Simulation summary

## SiTc2V (Fm-3m)
DFT-r2SCAN results
average volume per atom: 13.2 Å³ per atom

## BSb (F-43m), (311) surface
DFT-r2SCAN results
remark: may be polar
specific surface energy: 1.27 J m⁻²

## FeSbO4 (I41md), temperature: 300, mass of: Sb, mass: 192.2
Boltzmann equation in r2SCAN+U, with Sb's mass set to 192.2 results
remark: without scattering by spins
r2SCAN+U Boltzmann-transport lattice thermal conductivity κ_lat at 300 K, averaged over x, y and z, with the mass of one element artificially changed: 20.39 W/m·K
maximum directional κ_lat at T = 300 K from the phonon BTE with r²SCAN+U force constants and an artificial mass for one element: 22.23 W/m·K
lowest directional κ_L at 300 K (r2SCAN+U, phonon BTE, one element's mass altered): 19.48 W/m·K
ratio of κ_ph in the most conductive direction to that in the least conductive at 300 K with one element assigned a different mass (BTE, r2SCAN with Hubbard U): 1.14
isotopically pure κ_lat at 300 K (orientational average, phonon BTE, r²SCAN+U, mass substitution on one element): 20.54 W/m·K
r²SCAN+U phonon BTE thermal conductivity in the a direction at 300 K with a modified mass for one atomic species: 19.48 W/m·K

## layered LiNbO2, gap: own, wavelength: 589, thickness: 500
r2SCAN with independent particles and r2SCANh's gap, where absorption reaches 1 per μm results
photon energy at which the absorption coefficient reaches 1 μm⁻¹: 2.40 eV

## Sb5Sm3Ti (P63/mcm), (10-10) slab
DFT-PBEsol results
work function Φ: 3.62 eV

## CaIn3Ni (Pnma), (101) slab, non-spin-polarized
DFT-r2SCAN results
work function Φ: 3.70 eV

## AgLi2PS4 (Pmn21)
DFT-HSE06 results
calculated smallest direct band-gap energy E_g,dir: 3.74 eV

## Mg2Zr5O12 (P-1)
Boltzmann equation in r2SCAN results
r2SCAN BTE coherent share of κ_lat at 300 K: 34.50 %
highest-to-lowest directional ratio of lattice thermal conductivity κ_l at 300 K obtained by solving the BTE with r2SCAN force constants: 1.23
lowest principal lattice thermal conductivity at 300 K from the phonon Boltzmann equation with r2SCAN force constants: 2.36 W/m·K
r2SCAN BTE mode-averaged phonon linewidth normalized by frequency at 300 K: 3.93 %
mean phonon thermal conductivity at 300 K calculated with the r2SCAN functional: 2.63 W/m·K

## LaPdSi2Zn (I-4m2)
isotropic Eliashberg theory in r2SCAN results
T_c from the isotropic Eliashberg equations using r2SCAN with any SOC correction applied: 0.0 K

## GaInTe4Zn (I-4)
derived from AMSET without the carriers' screening of phonons (r2SCAN's bands fitted to HSE06's, with spin-orbit coupling), and from the phonons' Boltzmann equation (r2SCAN+rVV10) results
ZT at optimal n-type doping (T = 300 K, calculated κ_L): 0.102

## joséite-B (Bi4STe2)
rev-vdW-DF2 results
volumetric mass density: 8.15 g/cm^3
decomposition energy ΔE_d (compound minus competing phases): 6 meV atom⁻¹
density of states at the Fermi level: 0.03 per eV per atom
lab value: density 8.3 g/cm³ (joseite B, natural mineral)

## Ag2O4SiZn (Pc)
DFT-r2SCAN results
volumetric mass density: 5.96 g/cm^3
decomposition energy ΔE_d (compound minus competing phases): 15 meV atom⁻¹
energy of cohesion: 4.49 eV atom⁻¹

## Bi2O6S (C2/c)
DFT-HSE06 results
calculated smallest direct band-gap energy E_g,dir: 4.48 eV
volumetric mass density: 7.59 g/cm^3
decomposition energy ΔE_d (compound minus competing phases): -21 meV atom⁻¹

## Ag8Al4Ba (I4/mmm)
DFT-r2SCAN results
rms group velocity of electrons at the Fermi energy: 6.80 10⁵ m/s
a-axis plasma frequency: 4.54 eV
plasma frequency along the b axis: 4.54 eV
ω_p (E ∥ c): 5.31 eV

## AgBaErS3 (C2/m)
r2SCANh results
average volume per atom: 24.4 Å³ per atom
lab value: volume 24.02 Å³/atom (diffraction)

## Cu10LaY (Pmmm)
r2SCAN, from the optical spectrum results
conduction-electron plasma energy: 4.98 eV

## BeCrLa3S7 (P63), (10-11) slab
DFT-r2SCAN results
remark: may be polar
specific surface energy: 0.69 J m⁻²

## Al4GeO8 (C2/m)
DFT-r2SCAN results
lattice thermal conductivity along the a axis at 300 K from the Boltzmann transport equation with r2SCAN: 16.35 W/m·K
component of the lattice thermal conductivity tensor along b at 300 K (DFT-r2SCAN, BTE): 41.34 W/m·K
c-axis lattice thermal conductivity at 300 K from the Boltzmann transport equation with r2SCAN: 20.22 W/m·K
Λ at κ_cum/κ_L = 0.5 (r2SCAN phonon BTE, 300 K): 51.1 nm
average lattice thermal conductivity κ_L at 300 K without isotope scattering (Boltzmann transport equation, r2SCAN): 27.34 W/m·K
relative weight of four-phonon processes in the scattering of heat-conducting phonons at 300 K (r2SCAN Boltzmann transport): 2.7 %

## ordered BeSn0.5Si0.5As2 (I-4)
DFT-HSE06 results
calculated smallest direct band-gap energy E_g,dir: 1.69 eV

## γ-Ge4O9Pb
Boltzmann equation in r2SCAN results
r2SCAN BTE coherent share of κ_lat at 300 K: 11.00 %
highest-to-lowest directional ratio of lattice thermal conductivity κ_l at 300 K obtained by solving the BTE with r2SCAN force constants: 2.00
lowest principal lattice thermal conductivity at 300 K from the phonon Boltzmann equation with r2SCAN force constants: 2.44 W/m·K
average frequency-normalised phonon broadening at 300 K at the r2SCAN level: 1.9 %
mean phonon thermal conductivity at 300 K calculated with the r2SCAN functional: 3.42 W/m·K

## In2S3 (R-3c)
DFT-r2SCAN results
LTC in the direction of easiest heat flow at 300 K from the phonon Boltzmann equation at the r2SCAN level: 4.45 W/m·K

## Ag2Ca4O7 (P21/c)
r2SCAN's bands fitted to HSE06's (with spin-orbit coupling) results
energy gap E_g of the band structure used, at the HSE06+SOC level: 1.80 eV

## CdZnSi2As4 (I-4)
r2SCAN+rVV10 results
volumetric mass density: 4.93 g/cm^3
decomposition energy ΔE_d (compound minus competing phases): 11 meV atom⁻¹
energy of cohesion: 3.33 eV atom⁻¹

## AlOSr3 (Pm-3m)
DFT-r2SCAN results
enthalpy of formation: -1.27 eV atom⁻¹

## Fe2IrGa (F-43m)
r2SCAN, with independent particles results
film k at 193 nm: 1.70
film n at 193 nm: 1.61
thickness for OD 3 at 193 nm: 63 nm

## fluorite-type PtSn2 (Fm-3m), (110) slab
DFT-r2SCAN results
work function Φ: 4.52 eV

## LaMn2Si2 (I4/mmm), (104) slab
DFT-r2SCAN results
specific surface energy: 1.31 J m⁻²

## Br3InMg (Pnma)
r2SCAN+rVV10 results
average volume per atom: 28.1 Å³ per atom
lab value: volume 28.69 Å³/atom (diffraction)

## AgBa8Ga2 (C2/m)
r2SCAN+rVV10 results
remark: the magnetic order is undecided
largest atomic magnetic moment: 0.05 μB
saturation magnetic polarisation J_s: 0.01 T
magnitude of the spin polarisation of the Fermi-level density of states: 12 %

## Cu2FeGeS4 (I-42m)
Boltzmann equation in r2SCAN results
remark: without scattering by spins
highest-to-lowest directional ratio of lattice thermal conductivity κ_l at 300 K obtained by solving the BTE with r2SCAN force constants: 1.04
lowest principal lattice thermal conductivity at 300 K from the phonon Boltzmann equation with r2SCAN force constants: 9.06 W/m·K
mean phonon thermal conductivity at 300 K calculated with the r2SCAN functional: 9.29 W/m·K

## ThAsSe (P4/nmm)
DFT-PBEsol results
bulk modulus B_0: 98 GPa

## MgSe8V4 (F-43m)
DFT-HSE06 results
calculated energy band gap: 1.09 eV